formula & symmetry & case & theory & remark & result & lab value \\
\hline
BaLaAu2Zn2 intermetallic & #164 & substitutional In on the Zn site (In_Zn), on 1 of 8 sublattice sites & DFT-r2SCAN & - & lattice parameter along the a axis 4.663 angstrom; lattice parameter c 8.332 angstrom; ⟨d⟩ from the doped site to its 3 NNs 2.785 angstrom; relative variation of the volume per atom 1.669 % & - \\
zirconium tantalum nitride Zr4TaN4 & #87 & - & DFT-r2SCAN & - & lattice parameter along the a axis 7.087 angstrom; lattice parameter c 4.638 angstrom; density 8.582 g/cc; nearest-neighbor distance averaged over all atoms 2.215 angstrom; smallest interatomic separation 2.205 angstrom & - \\
Cd2ZnSeTe2 & #8 & substitutional As on the Se site (As_Se), on 1 of 6 sublattice sites & DFT-r2SCAN & - & lattice parameter along the a axis 7.645 angstrom; lattice constant b 13.26 angstrom; lattice parameter c 7.225 angstrom; ⟨d⟩ from the doped site to its 4 NNs 2.502 angstrom; relative variation of the volume per atom -0.248 % & - \\
lanthanum yttrium phosphide LaYP2 & #123 & - & DFT-r2SCAN & - & lattice parameter along the a axis 4.168 angstrom; lattice parameter c 5.882 angstrom & - \\
scandium hafnium tantalum nitride Sc4Hf3TaN8 & #166 & substitutional O on the N site (O_N) (next to 3 Hf and 3 Sc), on 1 of 16 sublattice sites & DFT-r2SCAN & - & lattice parameter along the a axis 6.335 angstrom; lattice parameter c 15.58 angstrom; ⟨d⟩ from the doped site to its 6 NNs 2.282 angstrom; relative variation of the volume per atom -0.116 % & - \\
Au6Ag2Zn3 & C2/m & Hg substituting for Ag, 1 in 6 & DFT-r2SCAN & doubtful: the k-mesh, or the interpolation on it, may be too coarse & lattice parameter along the a axis 9.780 angstrom; lattice constant b 3.566 angstrom; lattice parameter c 10.94 angstrom & - \\
USbTe & P4/nmm & Bi substituting for Te, 1 in 8 & DFT-PBEsol & - & lattice parameter along the a axis 4.253 angstrom; lattice parameter c 8.814 angstrom; ⟨d⟩ from the doped site to its 5 NNs 3.146 angstrom; relative variation of the volume per atom 0.151 % & - \\
thorium iron hydride ThFeH6 & #166 & substitutional Y on the Th site (Y_Th), on 1 of 4 sublattice sites & DFT-PBEsol & - & lattice parameter along the a axis 4.369 angstrom; lattice parameter c 10.67 angstrom; ⟨d⟩ from the doped site to its 12 NNs 2.376 angstrom; relative variation of the volume per atom -0.869 % & - \\
InGaAlP3 & Pm & Pb substituting for Ga (site 1 of 2), 1 in 4 & DFT-r2SCAN & - & lattice parameter along the a axis 6.984 angstrom; lattice constant b 4.004 angstrom; lattice parameter c 9.806 angstrom; ⟨d⟩ from the doped site to its 4 NNs 2.677 angstrom; relative variation of the volume per atom 3.575 % & - \\
SrCu intermetallic & #62 & - & DFT-r2SCAN & - & lattice parameter along the a axis 16.49 angstrom; lattice constant b 4.402 angstrom; lattice parameter c 6.232 angstrom & - \\
LiZr3 intermetallic & #139 & substitutional W on the Li site (W_Li), on 1 of 8 sublattice sites & DFT-r2SCAN & - & lattice parameter along the a axis 4.374 angstrom; lattice parameter c 8.925 angstrom; ⟨d⟩ from the doped site to its 12 NNs 3.065 angstrom; relative variation of the volume per atom 0.217 % & - \\
Cr3Si-type Mo3Sn & - & substitutional Ge on the Mo site (Ge_Mo), on 1 of 24 sublattice sites & DFT-r2SCAN & - & lattice parameter along the a axis 5.101 angstrom; ⟨d⟩ from the doped site to its 14 NNs 2.986 angstrom; relative variation of the volume per atom 0.433 % & - \\
Cd3HgS2Te2 & #160 & substitutional Cl on the S site (Cl_S) (next to 4 Cd), on 1 of 8 sublattice sites & DFT-r2SCAN & - & lattice parameter along the a axis 4.442 angstrom; lattice parameter c 43.27 angstrom; ⟨d⟩ from the doped site to its 4 NNs 2.861 angstrom; relative variation of the volume per atom 2.061 % & - \\
2H-CuAlO2 & #194 & substitutional Cd on the Cu site (Cd_Cu), on 1 of 8 sublattice sites & DFT-r2SCAN & - & lattice parameter along the a axis 2.850 angstrom; lattice parameter c 11.53 angstrom; ⟨d⟩ from the doped site to its 2 NNs 2.122 angstrom; relative variation of the volume per atom 2.407 % & - \\
cadmium zinc oxide CdZn4O5 & #119 & substitutional Cu on the Cd site (Cu_Cd), on 1 of 5 sublattice sites & DFT-r2SCAN & - & lattice parameter along the a axis 3.253 angstrom; lattice parameter c 23.45 angstrom; ⟨d⟩ from the doped site to its 4 NNs 1.986 angstrom; relative variation of the volume per atom -1.432 % & - \\
titanium manganese phosphide Ti6MnP2 & #157 & substitutional Hf on the Ti site (Hf_Ti) (12-fold site), on 1 of 18 sublattice sites & DFT-r2SCAN & doubtful: the cells may differ in a second way, such as a distortion that only some of them made, so their differences needn't come from the stated change & lattice parameter along the a axis 6.814 angstrom; lattice parameter c 3.340 angstrom; ⟨d⟩ from the doped site to its 12 NNs 2.850 angstrom; relative variation of the volume per atom 1.708 % & - \\
strontium tin oxide Sr2SnO4 & #138 & substitutional Cu on the Sn site (Cu_Sn), on 1 of 4 sublattice sites & DFT-HSE06 & - & lattice parameter along the a axis 5.649 angstrom; lattice parameter c 12.57 angstrom; ⟨d⟩ from the doped site to its 6 NNs 1.934 angstrom; relative variation of the volume per atom -3.403 % & - \\
Ba2SrCa intermetallic & #8 & substitutional Hf on the Ca site (Hf_Ca), on 1 of 9 sublattice sites & DFT-PBEsol & - & lattice parameter along the a axis 7.149 angstrom; lattice constant b 4.131 angstrom; lattice parameter c 13.77 angstrom; ⟨d⟩ from the doped site to its 12 NNs 3.909 angstrom; relative variation of the volume per atom -2.925 % & - \\
hafnium niobium carbide Hf4NbC5 & #12 & - & DFT-r2SCAN & - & lattice parameter along the a axis 5.639 angstrom; lattice constant b 3.256 angstrom; lattice parameter c 13.44 angstrom & - \\
zirconium tantalum carbide Zr4Ta2C5 & #12 & substitutional N on the C site (N_C) (site 2 of 3), on 1 of 15 sublattice sites & DFT-r2SCAN & - & lattice parameter along the a axis 5.699 angstrom; lattice constant b 9.735 angstrom; lattice parameter c 5.686 angstrom; ⟨d⟩ from the doped site to its 6 NNs 2.300 angstrom; relative variation of the volume per atom -0.409 % & - \\
NiGa4Al & I4/mcm & - & DFT-r2SCAN & - & lattice parameter along the a axis 6.221 angstrom; lattice parameter c 9.645 angstrom & - \\
scandium selenide Sc2Se3 & #70 & - & DFT-HSE06 & - & lattice parameter along the a axis 7.728 angstrom; lattice constant b 10.88 angstrom; lattice parameter c 23.06 angstrom; density 4.481 g/cc; nearest-neighbor distance averaged over all atoms 2.684 angstrom; smallest interatomic separation 2.682 angstrom & a = 7.668, b = 10.846 Å (diffraction cell quoted from ICSD 651804, on the paper's own axes), density = 4.55 g/cm³ (Sc2S3 type, orthorhombic, 298 K) \\
MoIr4Cu3Al4 intermetallic & #5 & - & DFT-r2SCAN & - & lattice parameter along the a axis 8.155 angstrom; lattice constant b 4.643 angstrom; lattice parameter c 8.708 angstrom; density 11.73 g/cc; nearest-neighbor distance averaged over all atoms 2.541 angstrom; interaxial angle β in the conventional cell 92.38 ° & - \\
Hf2PtSe3Te3 & - & Br substituting for Se (site 2 of 3) in a sheet, 1 in 9 & DFT-r2SCAN & - & lattice parameter along the a axis 3.840 angstrom; lattice constant b 19.71 angstrom; thickness excluding van der Waals radii 3.804 angstrom; ⟨d⟩ from the doped site to its 3 NNs 3.063 angstrom; per-atom area change ΔA/A0 -1.004 % & - \\
MnAuCuAl & F-43m & - & DFT-r2SCAN & - & lattice parameter along the a axis 6.158 angstrom & - \\
Tl2InBiBr6 & R3 & - & DFT-PBEsol & - & lattice parameter along the a axis 7.940 angstrom; lattice parameter c 20.70 angstrom & - \\
L12 Pt3Ag & #221 & - & DFT-r2SCAN & - & lattice parameter along the a axis 3.971 angstrom & a = 3.9 Å (AuCu3 I type (L1_2)) \\
W & #223 & - & DFT-PBEsol & - & lattice parameter along the a axis 5.033 angstrom & a = 5 Å (β-W) \\
MoSn3S4Te4 & Cm & Bi substituting for Te (4-fold site), 1 in 8 & DFT-r2SCAN & - & lattice parameter along the a axis 13.65 angstrom; lattice constant b 8.060 angstrom; lattice parameter c 8.104 angstrom; ⟨d⟩ from the doped site to its 4 NNs 3.035 angstrom; relative variation of the volume per atom 2.604 % & - \\
post-perovskite MgGeO3 & Cmcm & Pt substituting for Ge, 1 in 6 & DFT-HSE06 & - & lattice parameter along the a axis 2.840 angstrom; lattice constant b 9.387 angstrom; lattice parameter c 6.973 angstrom; ⟨d⟩ from the doped site to its 6 NNs 1.996 angstrom; relative variation of the volume per atom 2.499 % & - \\
ErAu2Sn intermetallic & #139 & - & DFT-PBEsol & - & lattice parameter along the a axis 4.884 angstrom; lattice parameter c 6.950 angstrom; density 13.62 g/cc; nearest-neighbor distance averaged over all atoms 2.997 angstrom; average distance between Au and its 8 nearest neighbours 2.997 angstrom & - \\
As2Te3 & #12 & - & rVV10 & - & lattice parameter along the a axis 7.210 angstrom; lattice constant b 4.166 angstrom; lattice parameter c 10.13 angstrom; density 5.980 g/cc; nearest-neighbor distance averaged over all atoms 2.925 angstrom; average distance between As and its 6 nearest neighbours 2.975 angstrom & As2Te3 (monoclinic, C2/m): density = 6 g/cm³ (single crystal, 293 K) \\